Ga2Al2NSb3 [No. 115] by DFT (PBEsol) → density of states within about 0.2 eV of the Fermi energy 0.224 states/eV per atom
PtPd5Ge2Si [No. 6] by WC → density of states within about 0.2 eV of the Fermi energy 0.222 states/eV per atom
ZrTiN2 [R-3m], at 20 GPa by WC → density of states within about 0.2 eV of the Fermi energy 0.364 states/eV per atom
rock-salt ZrN by PW91 → density of states within about 0.2 eV of the Fermi energy 0.340 states/eV per atom, ⟨vF⟩ 10.03 10⁵ m/s, G_Hill 150.6 GPa, isotropic Young's modulus in the Voigt–Reuss–Hill (VRH) scheme 376.5 GPa, elastic stiffness constant C11 533.7 GPa, elastic stiffness constant C12 109.8 GPa [observed: shear modulus = 157 GPa (cubic rocksalt), Young's modulus = 340 GPa (sound velocity), C11 = 471 GPa (rock salt), C12 = 88 GPa (rock salt)]
CoFe [No. 65], -2% (001) biaxial strain by revPBE → density of states within about 0.2 eV of the Fermi energy 0.794 states/eV per atom, spin polarization P close to the Fermi level -61.84 %, maximum local spin moment 2.642 μB, strain energy Es 12.01 meV/atom, mean in-plane stress (negative in compression) -8.057 GPa [observed: unstrained CoFe (Pm-3m): ordered moment = 2.8 μB (for Fe, ordered alloy, approximate, neutron diffraction and magnetization)]
MgAg [No. 221], lattice parameters set to MgPd values by DFT (PBE) → density of states within about 0.2 eV of the Fermi energy 0.264 states/eV per atom, Drude plasma energy ħω_p averaged over directions 8.772 eV, (ρλ)_avg over directions 8.701 10⁻¹⁶ Ω m²
Nd2CuO4-type La2PdO4 by DFT (PBEsol) → density of states within about 0.2 eV of the Fermi energy 0.254 states/eV per atom
TaNbN2 [No. 187], pressure: 6 GPa by revTPSS → density of states within about 0.2 eV of the Fermi energy 0.067 states/eV per atom
DyAl [No. 221] by PBEsol+U → density of states within about 0.2 eV of the Fermi energy 1.974 states/eV per atom, ⟨vF⟩ 1.684 10⁵ m/s, spin polarization P close to the Fermi level -75.28 %, maximum local spin moment 4.342 μB
Al3NPSb [No. 156], under uniaxial strain of -1.5% in the [11-20] direction by TPSS → density of states within about 0.2 eV of the Fermi energy 0.250 states/eV per atom, strain energy Es 0.690 meV/atom, uniaxial stress σ (positive in tension) -0.840 GPa
PtZnGa2 [No. 164] by DFT (PBEsol) → density of states within about 0.2 eV of the Fermi energy 0.461 states/eV per atom, ⟨vF⟩ 8.266 10⁵ m/s
NaGa3Al [No. 191] by DFT (PBE) (remark: doubtful) → density of states within about 0.2 eV of the Fermi energy 0.381 states/eV per atom
TiPtCo2Si4 [Pm], at 10 GPa by DFT-LDA → density of states within about 0.2 eV of the Fermi energy 0.494 states/eV per atom
Pd3Ni3GeSi2 [No. 174], ε_biax = -3% in the (0001) plane, all other strains zero by WC → density of states within about 0.2 eV of the Fermi energy 0.246 states/eV per atom, strain energy Es 33.35 meV/atom, mean in-plane stress (negative in compression) -14.95 GPa
WIrO6 [No. 123], under uniaxial strain of +2.4% in the [001] direction by DFT (PBEsol) → density of states within about 0.2 eV of the Fermi energy 0.411 states/eV per atom, strain energy Es 12.89 meV/atom, uniaxial stress σ (positive in tension) 12.53 GPa
Hf4TiC5 [Immm], -1.6% biaxial strain in the (100) plane by DFT (r2SCAN) → density of states within about 0.2 eV of the Fermi energy 0.122 states/eV per atom, strain energy Es 11.73 meV/atom, mean in-plane stress (negative in compression) -9.892 GPa
VSnS4 [No. 65], pressure: 3 GPa by DFT (r2SCAN) → density of states within about 0.2 eV of the Fermi energy 0.255 states/eV per atom, spin polarization P close to the Fermi level 68.03 %, maximum local spin moment 1.281 μB
InSb [No. 59], -0.5% (100) biaxial strain by DFT (r2SCAN) → density of states within about 0.2 eV of the Fermi energy 0.590 states/eV per atom, ⟨vF⟩ 7.979 10⁵ m/s
CoPt3Ni2Si3 [No. 119] by AM05 → density of states within about 0.2 eV of the Fermi energy 0.757 states/eV per atom, spin polarization P close to the Fermi level -5.13 %, maximum local spin moment 0.221 μB
TaVCo6 [No. 187], pressure: 4 GPa by DFT (PBEsol) → density of states within about 0.2 eV of the Fermi energy 0.905 states/eV per atom
Cd3PBi [No. 67] by DFT-LDA → density of states within about 0.2 eV of the Fermi energy 0.377 states/eV per atom
Ti2NbN3 [No. 164], +2.4% (0001) biaxial strain by DFT (PBE) → density of states within about 0.2 eV of the Fermi energy 0.487 states/eV per atom, mean in-plane stress (negative in compression) 10.31 GPa
Gd2RuMnO6 [No. 225], lattice parameters set to La2RuMnO6 values by PBE+U (remark: doubtful) → density of states within about 0.2 eV of the Fermi energy 0.420 states/eV per atom, spin polarization P close to the Fermi level -25.23 %
CuInO2 [P3m1] by PBEsol+U → density of states within about 0.2 eV of the Fermi energy 0.370 states/eV per atom, ⟨vF⟩ 1.918 10⁵ m/s
TiWAl4 [No. 38] by DFT-LDA → density of states within about 0.2 eV of the Fermi energy 0.460 states/eV per atom
IrPtAu2 [No. 187] by DFT (r2SCAN) → density of states within about 0.2 eV of the Fermi energy 1.150 states/eV per atom, ⟨vF⟩ 3.348 10⁵ m/s
GeC3Si6 [No. 8], +2% (001) biaxial strain by DFT (PBE) → density of states within about 0.2 eV of the Fermi energy 0.093 states/eV per atom
TaPtSi [No. 216] by DFT (PBEsol) → density of states within about 0.2 eV of the Fermi energy 1.161 states/eV per atom, ⟨vF⟩ 2.677 10⁵ m/s
AlB2-type YSi2 by PBEsol+SOC → density of states within about 0.2 eV of the Fermi energy 0.615 states/eV per atom
WMo2 [No. 69], -1% (100) biaxial strain by DFT (PBE) → density of states within about 0.2 eV of the Fermi energy 0.547 states/eV per atom, ⟨vF⟩ 7.605 10⁵ m/s, strain energy Es 5.673 meV/atom, mean in-plane stress (negative in compression) -5.415 GPa
MnFe5 [No. 164], -0.75% (0001) biaxial strain by DFT (PBEsol) → density of states within about 0.2 eV of the Fermi energy 1.069 states/eV per atom, spin polarization P close to the Fermi level 45.10 %, maximum local spin moment 2.085 μB, mean in-plane stress (negative in compression) -3.726 GPa
C15 ZrV2 [Fd-3m] by DFT (PBE) → density of states within about 0.2 eV of the Fermi energy 2.082 states/eV per atom